DFT (PBEsol) run on ThRh2Pb (Fm-3m) finished: theoretical bandgap energy = 0.00 eV
r2SCAN meta-GGA run on Li2Ca4Si2O9 (I-42m) finished: theoretical bandgap energy = 4.55 eV
DD-r2SCANH with spin-orbit coupling run on HgCd(SCN)4 (cadmium mercury tetrathiocyanate) (I-4) finished: theoretical bandgap energy = 4.79 eV; vs experimental value: band gap = 3.27 eV
r2SCAN+rVV10 run on SrMg2Sn2 (P4/nmm) finished: theoretical bandgap energy = 0.00 eV
r2SCAN meta-GGA run on LiCa3NbN4 (C2/c) finished: theoretical bandgap energy = 1.39 eV
vdW-DF-cx run on MgNH (magnesium imide) (P4/nmm) finished: theoretical bandgap energy = 1.94 eV
r2SCAN+D4 run on LaI2F (P63/mmc) finished: theoretical bandgap energy = 3.02 eV
r2SCAN meta-GGA run on HfSiTe (hafnium silicon telluride) (P4/nmm) finished: theoretical bandgap energy = 0.00 eV
GW (G0W0 from r2SCAN) run on AgGaGeSe4 (I-4) finished: theoretical bandgap energy = 2.46 eV; vs experimental value: Ag0.5Ga0.5Ge0.5Se2 (alloy, I-42d): band gap = 1.85 eV (optical absorption)
HSE06 hybrid DFT run on TlBC4N4 (thallium tetracyanoborate) (I41/a) finished: theoretical bandgap energy = 6.20 eV
HSE06 hybrid DFT run on Cs2K8U5O20 (I4/mmm) finished: theoretical bandgap energy = 3.46 eV
r2SCAN meta-GGA run on ScRh2Zn3 (P-3m1) finished: theoretical bandgap energy = 0.00 eV